Computed values

Calculations on the (10-10) face of ZrNiGe (P63mc, No. 186) (10.6 Å thick film) with HSEsol yield a work function φ of 4.83 eV. With TM, we obtain for the (100) face of Fe2Co3Ni2 (C2/m, No. 12) (7.7 Å thick film) a net spin moment of 1.77 μB/atom. Calculations on a neutral gold vacancy defect in AuCu4Sn (F-43m, No. 216) (24-atom supercell) with r²SCAN yield a mean density of states in a window of roughly ±0.4 eV centred on EF of 0.370 states/eV per atom. With PBEsol, we obtain for Ga substituting for Zn (site 2 of 3) in Mg3Zn3S4Se2 (P3m1) (1 in 12) (remark: doubtful: the moment doesn't fit the electron count, so bands are partly filled on this k-mesh) a net μ_spin per cell of 0.758 Bohr magnetons and a largest local spin magnetic moment μ_spin of 0.169 Bohr magnetons. With LDA, we obtain for an atomically thin sheet of MoVSe2Te2 (Pm, No. 6) (1 layer thick) a mean density of states in a window of roughly ±0.2 eV centred on EF of 0.785 states/eV per atom, a spin polarization P close to the Fermi level of -7.42 % and a largest local spin magnetic moment μ_spin of 0.282 Bohr magnetons. Calculations on a bromine-on-tellurium substitution in Cd3SSeTe (Cc, No. 9) (on 1 of 6 sublattice sites) with HSE06 yield a calculated maximum gap around the Fermi energy of 1.344 eV and a calculated electronic gap between occupied and empty levels of 0.000 eV. As measured, K4OBr2 (I4/mmm) has a volume of 31.25 Å³/atom (diffraction). With r²SCAN+D4, we obtain for K4OBr2 (I4/mmm) a V/N of 30.8 Å3/atom. Calculations on BiAlTe3 (P21/m, No. 11) with PET-MAD-S 1.6 (machine-learned potential) yield a V/N of 38.1 Å3/atom. Calculations on Ag2CdSnS2Se2 (P1, No. 1) with r²SCAN (remark: doubtful: the gap is so narrow that the bands may be inverted) yield a hole conductivity effective mass (directional harmonic mean) of 0.180 m_e. With GW (G₀W₀@r²SCAN), we obtain for the (111) surface of Mg2C (Fm-3m) (18.8 Å film) a calculated band gap Eg of 1.72 eV. With revTPSS, we obtain for WS2O (Cmme, No. 67) (remark: doubtful: it includes the strain energy of another functional's geometry) a formation energy from the elements of -0.67 eV/atom. Calculations on the (110) face of V3AsN (Cmcm, No. 63) (11.7 Å thick film) with r²SCAN yield a work function φ of 3.86 eV.